DFT results

* rhombohedral boron subphosphide in R-3m: HSE06+D3 a 5.928 Å, lattice parameter c 11.698 Å [expt.: a = 5.984, c = 11.85 Å (boron carbide type, 300 K, X-ray diffraction)]
* LiBaF3 in Pm-3m: B3LYP a 4.033 Å [expt.: a = 4 Å (perovskite)]
* monoclinic KSb in P21/c: r2SCAN-L a 7.203 Å, b-axis length 6.964 Å, lattice parameter c 13.420 Å, lattice angle β 115.00 ° [expt.: a = 7.156, b = 6.917, c = 13.355 Å (diffraction, on the paper's own axes)]
* clinopyroxene LiCrGe2O6 in P21/c: revPBE+D3 a 9.623 Å, b-axis length 8.723 Å, lattice parameter c 5.342 Å, lattice angle β 103.06 ° [expt.: a = 9.792, b = 8.715, c = 5.335 Å (monoclinic pyroxene, low-temperature, 2 K, neutron powder diffraction, on the paper's own axes)]